DFT results

Q: What does HSE06 give for AlB4N5 (I-4)?
A: The theoretical widest band gap in the vicinity of the Fermi level is 5.303 eV and the theoretical energy of the lowest unoccupied state relative to the highest occupied state is 5.303 eV.

Task: estimate the HISS result for a free-standing 2D crystal of BiIn3Te6.
Answer: theoretical widest band gap in the vicinity of the Fermi level 0.694 eV and theoretical energy of the lowest unoccupied state relative to the highest occupied state 0.694 eV

Task: estimate the HSE06 result for BaAu2SnS4 (C2221).
Answer: theoretical widest band gap in the vicinity of the Fermi level 1.803 eV and theoretical energy of the lowest unoccupied state relative to the highest occupied state 1.803 eV

Experimentally, undoped CuInS2 (chalcopyrite) has a band gap of 1.5 eV (direct, rounded value).
Task: estimate the HSE06 result for zinc on the indium site in CuAu-type copper indium sulfide (10% Zn).
Answer: theoretical widest band gap in the vicinity of the Fermi level 1.293 eV and theoretical energy of the lowest unoccupied state relative to the highest occupied state 0.000 eV

Q: What does GW (G0W0 from r2SCAN) give for Ga4Al2PAs5 (R3)?
A: The theoretical widest band gap in the vicinity of the Fermi level is 1.720 eV and the theoretical energy of the lowest unoccupied state relative to the highest occupied state is 1.720 eV.

Task: estimate the PBEsol result for S substituting for O (2-fold site) in Sc2V2O7 (C2/m) (3.57% S).
Answer: theoretical widest band gap in the vicinity of the Fermi level 1.658 eV and theoretical energy of the lowest unoccupied state relative to the highest occupied state 0.320 eV

Experiment gives undoped WS2 (2H, P63/mmc) a band gap of 1.35 eV (bulk).
Task: estimate the DD-r2SCANH result for selenium on the sulfur site in tungstenite (tungsten disulfide) (P63/mmc) (1 in 16).
Answer: theoretical widest band gap in the vicinity of the Fermi level 1.554 eV and theoretical energy of the lowest unoccupied state relative to the highest occupied state 1.554 eV

Measurements on undoped As2S5 (amorphous) find an optical gap of 2.2 eV (optical absorption edge).
Q: What does HSE06 give for chlorine on the sulfur site (next to 2 As) in arsenic pentasulfide (Fdd2) (1 in 30) (remark: doubtful)?
A: The theoretical widest band gap in the vicinity of the Fermi level is 1.770 eV.

Experimentally, undoped WO3 (P21/c) has a band gap of 2.7 eV.
Task: estimate the r2SCAN result for tin on the tungsten site in tungsten trioxide (P-421m) (1 in 8) (remark: doubtful: the moment doesn't fit the electron count, so bands are partly filled on this k-mesh).
Answer: theoretical widest band gap in the vicinity of the Fermi level 2.139 eV and theoretical energy of the lowest unoccupied state relative to the highest occupied state 0.000 eV

Q: What does RS-DDH give for gallium on the iron site in Cs4FeO3 (P-1) (1 in 4) (remark: doubtful: the moment doesn't fit the electron count, so bands are partly filled on this k-mesh)?
A: The theoretical widest band gap in the vicinity of the Fermi level is 1.312 eV, the theoretical energy of the lowest unoccupied state relative to the highest occupied state is 0.000 eV, the net spin magnetisation per cell is 12 Bohr magnetons and the max. atomic spin moment ms is 3.564 Bohr magnetons.

Task: estimate the r2SCANh result for potassium metaantimonate (Fd-3m).
Answer: theoretical widest band gap in the vicinity of the Fermi level 2.878 eV and theoretical energy of the lowest unoccupied state relative to the highest occupied state 2.878 eV

Task: estimate the HSE06 result for Sn substituting for Pb (site 3 of 4) in Pb4SeTe3 (Pm) (1 in 16).
Answer: theoretical widest band gap in the vicinity of the Fermi level 0.730 eV and theoretical energy of the lowest unoccupied state relative to the highest occupied state 0.730 eV

Q: What does GAM give for a neutral vacant sulfur site (site 3 of 4) in Cd7S4Se3 (R3m) (42-atom cell)?
A: The theoretical widest band gap in the vicinity of the Fermi level is 1.079 eV and the theoretical energy of the lowest unoccupied state relative to the highest occupied state is 1.079 eV.

As measured, undoped PdS (P42/m) has a band gap of 1.6 eV.
Task: estimate the PBE0 result for Mg substituting for Pd (site 2 of 3) in vysotskite (PdS) (P42/m) (1 in 16).
Answer: theoretical widest band gap in the vicinity of the Fermi level 1.694 eV and theoretical energy of the lowest unoccupied state relative to the highest occupied state 1.694 eV

Task: estimate the HSE06 result for boron on the silicon site in wurtz-stannite Cu2CdSiSe4 (1 in 4).
Answer: theoretical widest band gap in the vicinity of the Fermi level 1.622 eV and theoretical energy of the lowest unoccupied state relative to the highest occupied state 0.000 eV

Task: estimate the HSE06 result for N substituting for O (next to 2 Pb) in K2PbO3 (Cmc21) (1 in 18).
Answer: theoretical widest band gap in the vicinity of the Fermi level 2.465 eV, theoretical energy of the lowest unoccupied state relative to the highest occupied state 2.465 eV, net spin magnetisation per cell 1 Bohr magnetons and max. atomic spin moment ms 0.850 Bohr magnetons

Q: What does LDA give for indium on the tin site in ordered Mg0.5Cd1.5SnO4 (Imm2) (1 in 4)?
A: The theoretical widest band gap in the vicinity of the Fermi level is 0.810 eV and the theoretical energy of the lowest unoccupied state relative to the highest occupied state is 0.000 eV.

Q: What does DD-RSH-CAM give for tin on the phosphorus site (site 3 of 5) in ordered In0.75Al0.25P0.625As0.375 (P1) (1 in 10)?
A: The theoretical widest band gap in the vicinity of the Fermi level is 0.502 eV and the theoretical energy of the lowest unoccupied state relative to the highest occupied state is 0.000 eV.

Task: estimate the LDA result for a neutral vacant lead site (next to 1 S, 2 Se and 2 Te) in Pb6S4SeTe (Cm) (36-atom cell).
Answer: theoretical widest band gap in the vicinity of the Fermi level 0.716 eV and theoretical energy of the lowest unoccupied state relative to the highest occupied state 0.716 eV

Q: What does PBEsol give for K4BeAs2 (R-3m)?
A: The theoretical widest band gap in the vicinity of the Fermi level is 0.922 eV and the theoretical energy of the lowest unoccupied state relative to the highest occupied state is 0.922 eV.

Task: estimate the HSE06 result for phosphorus on the selenium site (next to 6 Pb) in Pb4SnS3Se2 (Cm) (1 in 6).
Answer: theoretical widest band gap in the vicinity of the Fermi level 0.442 eV and theoretical energy of the lowest unoccupied state relative to the highest occupied state 0.000 eV

Q: What does HSE06 give for a neutral vacant tellurium site (next to 1 Cd and 3 Hg) in Cd2Hg4Se3Te3 (Cm) (36-atom cell)?
A: The theoretical widest band gap in the vicinity of the Fermi level is 1.021 eV and the theoretical energy of the lowest unoccupied state relative to the highest occupied state is 1.021 eV.

When CuAlSe2 (I-42d) is measured, the band gap is 2.67 eV (direct).
Task: estimate the TASK result for chalcopyrite CuAlSe2 (I-42d).
Answer: theoretical widest band gap in the vicinity of the Fermi level 2.309 eV and theoretical energy of the lowest unoccupied state relative to the highest occupied state 2.309 eV

In experiments on undoped PbS (Fm-3m), the band gap is 0.41 eV (powder, diffuse reflectance).
Task: estimate the HSE06 result for Si substituting for Pb in galena (PbS) (Fm-3m) (1 in 16).
Answer: theoretical widest band gap in the vicinity of the Fermi level 0.404 eV and theoretical energy of the lowest unoccupied state relative to the highest occupied state 0.404 eV

In experiments on undoped AgInO2 (α, delafossite, R-3m), the band gap is 1.92 eV.
Q: What does HSE06 give for silicon on the silver site in 3R-silver indium oxide (1 in 7)?
A: The theoretical widest band gap in the vicinity of the Fermi level is 0.896 eV and the theoretical energy of the lowest unoccupied state relative to the highest occupied state is 0.000 eV.

As measured, undoped Mg2SiO4 (forsterite, Pnma) has a band gap of 8.7 eV (300 K, normal-incidence specular reflectance).
Q: What does PBEsol give for nickel on the silicon site in wadsleyite (magnesium orthosilicate) (Imma) (1 in 4)?
A: The theoretical widest band gap in the vicinity of the Fermi level is 2.903 eV and the theoretical energy of the lowest unoccupied state relative to the highest occupied state is 0.046 eV.

Task: estimate the HSE06 result for Ge3SSeTe (P1).
Answer: theoretical widest band gap in the vicinity of the Fermi level 0.569 eV and theoretical energy of the lowest unoccupied state relative to the highest occupied state 0.569 eV

Q: What does HSE06 give for lead on the indium site in AgInHfS4 (Imma) (1 in 4)?
A: The theoretical widest band gap in the vicinity of the Fermi level is 1.238 eV and the theoretical energy of the lowest unoccupied state relative to the highest occupied state is 0.000 eV.

Task: estimate the PBEsol result for chlorine on the selenium site (next to 2 Mn) in CsGdMnSe3 (Cmcm) (1 in 18) (remark: not the ground state).
Answer: theoretical widest band gap in the vicinity of the Fermi level 0.323 eV and theoretical energy of the lowest unoccupied state relative to the highest occupied state 0.000 eV

As measured, TiS2 (P-3m1) has a band gap of 0.3 eV (give or take 0.1, an indirect gap, at an unstated temperature, by angle-resolved photoemission, on a nearly stoichiometric sample).
Task: estimate the HSE06+D3(BJ) result for 1T-titanium disulfide.
Answer: theoretical widest band gap in the vicinity of the Fermi level 0.404 eV and theoretical energy of the lowest unoccupied state relative to the highest occupied state 0.404 eV

Q: What does rVV10 give for a neutral Te vacancy in Ga4TeSe3 (Pmn21) (32-atom cell)?
A: The theoretical widest band gap in the vicinity of the Fermi level is 0.223 eV and the theoretical energy of the lowest unoccupied state relative to the highest occupied state is 0.223 eV.

Q: What does mBEEF give for selenium dioxide (Pmc21)?
A: The theoretical widest band gap in the vicinity of the Fermi level is 3.656 eV and the theoretical energy of the lowest unoccupied state relative to the highest occupied state is 3.656 eV.